DFT results

Q: What does optPBE-vdW give for substitutional strontium on the lanthanum site (Sr$_{\mathrm{La}}$) in La$_2$NiAl$_4$Ge$_2$ (space group I4/mmm, tetragonal) (1 in 8) (remark: doubtful: it includes the strain energy of another functional's geometry)?
A: The energy of substitution is 0.61 eV.

Q: What does r2SCAN meta-GGA give for a neutral H interstitial in Pt7Ag (space group Fm-3m) (32-atom cell)?
A: The largest displacement magnitude among host-lattice atoms is 0.078 Å.

Task: estimate the r2SCAN+D3(BJ) result for Sb2Se3 (space group P-3m1).
Answer: average volume per atom 27.5 Å3/atom
In experiments on Sb2Se3 (Pnma), the volume is 26.92 Å³/atom (diffraction).

Q: What does BLYP give for ordered GeS$_{0.2}$Se$_{0.6}$Te$_{0.2}$(11$\bar{2}$0) surface (space group R3m, rhombohedral) (5.9 Å film) (remark: doubtful: it includes the strain energy of another functional's geometry)?
A: The γ$_{surf}$ is 0.19 J m⁻².

Q: What does HSE06 hybrid DFT give for KSrBi(10$\bar{1}$0) surface (space group P6$_3$/mmc, hexagonal) (15.3 Å film) (remark: doubtful: it includes the strain energy of another functional's geometry)?
A: The γ$_{surf}$ is 0.81 J m⁻².

Q: What does HSE06 hybrid DFT give for Mg$_4$Pt$_2$PdAg(11$\bar{2}$0) surface (space group R$\bar{3}$m, rhombohedral) (4.5 Å film) (remark: doubtful: it includes the strain energy of another functional's geometry)?
A: The γ$_{surf}$ is 1.07 J m⁻².

Q: What does HSE06 hybrid DFT give for Au substituting for Ca in rock-salt CaO (space group Fm-3m) (1 in 16) (remark: doubtful: it includes the strain energy of another functional's geometry)?
A: The energy of substitution is 7.66 eV.

Task: estimate the DFT-LDA result for the (001) surface of SrOsO3 (space group C2/m) (12.3 Å film) (remark: doubtful: it includes the strain energy of another functional's geometry).
Answer: γ$_{surf}$ 1.23 J m⁻²

Q: What does r2SCAN meta-GGA give for substitutional bismuth on the tellurium site (Bi$_{\mathrm{Te}}$) (next to 3 Ir) in RhIr$_2$Te$_6$ (space group C2/m, monoclinic) (4.17% Bi)?
A: The density of states within about 0.4 eV of the Fermi energy is 0.281 states/eV per atom.

Task: estimate the vdW-DF-C09 result for CrIr$_2$Pd(11$\bar{2}$0) surface (space group R$\bar{3}$m, rhombohedral) (13.4 Å film) (remark: doubtful: it includes the strain energy of another functional's geometry).
Answer: γ$_{surf}$ 3.30 J m⁻²

Task: estimate the HSE06 hybrid DFT result for a neutral S vacancy (site 2 of 3) in In4TeS3 (space group Pm) (32-atom cell).
Answer: computed largest energy gap near the Fermi level 1.021 eV and computed energy of the lowest unoccupied state relative to the highest occupied state 1.021 eV

Task: estimate the r2SCAN+D3(BJ) result for a nanosheet of 6H-plumbous iodide (space group P3m1, trigonal) (1 layer).
Answer: energy of cleavage 0.17 J m⁻²

Task: estimate the r2SCAN meta-GGA result for Si substituting for C in Nb2CN (space group P-6m2) (1 in 8).
Answer: unit-cell parameter a 3.069 Å, cell length c 11.06 Å, mean dopant–neighbour distance over the 6 closest atoms 2.374 Å and relative change in mean atomic volume 3.178 %

Q: What does HISS give for a (100) film of Ru4Ni3 (about 8 Å thick ({221} on the underlying cubic axes), with Rh for the outermost Ru)?
A: The density of states within about 0.2 eV of the Fermi energy is 0.769 states/eV per atom.

Task: estimate the DFT (PBEsol) result for AgAl$_3$In$_2$Se$_8$ (space group P$\bar{4}$, tetragonal).
Answer: direction-averaged hole mass m$_h$ (harmonic mean) 0.893 m0, G$_{VRH}$ 17.06 GPa, Young's modulus E in the Hill approximation 43.74 GPa, highest phonon frequency at q = 0 for the cell used in the calculation 386.7 cm-1, formation energy referenced to the P$\bar{4}$2m phases of AgIn$_5$Se$_8$ and AgAl$_5$Se$_8$ -1.829 meV/atom and Poisson's ratio (Hill) 0.282

Task: estimate the HSE06 hybrid DFT result for columbium carbide (space group P$\bar{6}$m2, hexagonal).
Answer: elastic modulus C$_{33}$ 772.9 GPa, elastic modulus C$_{44}$ 37.96 GPa and Poisson's ratio (Hill) 0.340
Experiment gives NbC (fcc, Fm-3m) a Poisson's ratio of 0.21.

Q: What does DFT (PBEsol) give for substitutional tellurium on the boron site (Te$_{\mathrm{B}}$) (site 2 of 3) in yttrium tetraboride (space group P4/mbm, tetragonal) (1 in 32)?
A: The density of states within about 0.4 eV of the Fermi energy is 0.141 states/eV per atom.

Q: What does DFT-LDA give for NbMn$_2$S$_6$ (space group C2/m, monoclinic)?
A: The computed band gap is 0.00 eV.

Q: What does DFT-LDA give for WRu$_2$Ga(110) surface (space group P4/mmm, tetragonal) (8.4 Å film)?
A: The vacuum work function is 5.09 eV.

Task: estimate the optB88-vdW result for the (110) surface of Sr2In3Bi2 (space group C2/m) (4.7 Å film) (remark: doubtful).
Answer: density of states within about 0.2 eV of the Fermi energy 0.419 states/eV per atom

Q: What does HSE06+D3(BJ) give for a neutral tungsten vacancy defect (Va$_{\mathrm{W}}$) (site 1 of 2) in VW$_2$TaS$_8$ (space group P3m1, trigonal) (36-atom cell)?
A: The density of states within about 0.4 eV of the Fermi energy is 0.099 states/eV per atom, the near-E$_F$ spin polarization is -15.32 % and the largest on-site spin moment is 1.173 μB.

Q: What does HSE06 hybrid DFT give for As substituting for Te (next to 4 Cd) in PbCd3Se2Te2 (space group Cm) (1 in 8) (remark: doubtful: it includes the strain energy of another functional's geometry)?
A: The energy of substitution is 1.82 eV.

Task: estimate the DFT (PBEsol) result for PrCoGe$_3$(100) surface (space group I4mm, tetragonal) (4.2 Å film) (remark: doubtful).
Answer: average nearest-neighbour interatomic distance 2.474 Å, film thickness measured between the outermost atomic centers 2.886 Å and shortest interatomic distance d$_{min}$ 2.322 Å

Task: estimate the DFT (PBEsol) result for AuGa(11$\bar{2}$0) surface (space group P6$_3$/mmc, hexagonal) (5.8 Å film).
Answer: γ$_{surf}$ 0.90 J m⁻²